According to r2SCAN+D4, (ClO<sub>2</sub>)ClO<sub>4</sub> (space group Cc, monoclinic) has a density of 2.47 g/cm³ and an energy above competing phases of 209 meV/atom.

At the r2SCAN+U level, LiMn<sub>2</sub>O<sub>4</sub> (space group Imma, orthorhombic) shows a volume of 10 Å³ per atom. Experimentally, LiMn2O4 (Fd-3m) has a volume of 10.03 Å³/atom (diffraction).

According to DFT (r2SCAN), TaIr (space group Pm-3m) has a volume of 16 Å³ per atom. In experiments on TaIr (Pmma), the volume is 15.47 Å³/atom (diffraction).

According to DFT (r2SCAN), AuP (space group Cmcm, orthorhombic) has a volume of 23 Å³ per atom.

At the DFT (r2SCAN) level, Na2Pb3 (space group P4132) (no spin) shows a density of 7.73 g/cm³, a cohesive energy of 2.29 eV/atom and a states at Fermi level of 0.331 per eV per atom.

At the DFT (r2SCAN) level, CuS (space group R-3m, rhombohedral) shows a formation energy of -0.2 eV per atom. Experimentally, CuS (hexagonal, P63/mmc) has a formation enthalpy of -53 kJ/mol, or -0.275 eV/atom.

According to DFT (r2SCAN), LaAuSn (space group F-43m, cubic) has a volume of 28 Å³ per atom.

According to DFT (r2SCAN), MnFeRuSb (space group F-43m) has a density of 9.60 g/cm³, an energy above competing phases of 150 meV/atom, a cohesive energy of 4.21 eV/atom and a states at Fermi level of 0.44 per eV per atom.

According to r2SCAN+U+rVV10, PbMoCl<sub>6</sub> (space group C2, monoclinic) has a formation energy of -1.2 eV per atom.

At the r2SCAN+U level, BaCoGeO<sub>4</sub> (space group Cc, monoclinic) shows a volume of 16 Å³ per atom.

According to r2SCAN+U, Na3Li5Fe4O12 (space group P1) has a density of 3.77 g/cm³ and an energy above competing phases of 16 meV/atom.

At the DFT (r2SCAN) level, Li<sub>6</sub>MgHfO<sub>6</sub> (space group R3, rhombohedral) shows a magnetic moment of 0.0 μB per atom.